monoclinic NaTlSb2Se4 (C2/m, monoclinic), +2% uniaxial strain along [001] by SevenNet-0 (machine-learned potential) => mean atomic volume 28.5 Å³ per atom
Cu3Au-type NbIr3 by DFT (PBEsol) => mean atomic volume 14.6 Å³ per atom; vs lab value: volume = 14.72 Å³/atom (diffraction)